* CdZn3Se3Te in #156, ε_[11-20] = +1.5%, uniaxial: SevenNet-0 (machine-learned potential) atomic volume 26.6 Å³/atom
* Hg4SeTe3 in I-42m: Stillinger-Weber (force field) atomic volume 32.2 Å³/atom
* Rb2LaBiS4 in #10: PBEsol+D3(BJ) atomic volume 27.7 Å³/atom
* Y2Au2SO3 in #6: r2SCAN atomic volume 18.2 Å³/atom
* Cu2ZnSiSe2Te2 in C2: r²SCAN+rVV10 atomic volume 23.4 Å³/atom
* chalcopyrite CuInS2 in I-42d: PET-OMAD-S (machine-learned potential) atomic volume 20.8 Å³/atom [measured: volume = 21.04 Å³/atom (diffraction)]
* SnIn2Te4 in R-3m: rVV10 atomic volume 32.9 Å³/atom
* HfSiC2 in #26, -2.4% (001) biaxial strain: BLYP atomic volume 13.2 Å³/atom
* GeSiC2 in #115: PBEsol+D3(BJ) atomic volume 11.0 Å³/atom
* Ca2PF in #59, +1% (001) biaxial strain: PBEsol atomic volume 21.0 Å³/atom
* CdO in F-43m, at 12 GPa: SCAN atomic volume 14.8 Å³/atom [measured: CdO (Fm-3m) at ambient pressure: volume = 12.94 Å³/atom (diffraction)]
* Al6N2P3As in #156: vdW-DF2 atomic volume 18.4 Å³/atom
* Nb2MoCu in #123: PBEsol atomic volume 15.5 Å³/atom
* TlLaHgBr6 in #149, at 1 GPa: HSE06 atomic volume 36.7 Å³/atom
* CdInSbS in #160: PBEsol atomic volume 29.7 Å³/atom
* InGa3PAs3 in #25: PET-OMat-S (machine-learned potential) atomic volume 24.4 Å³/atom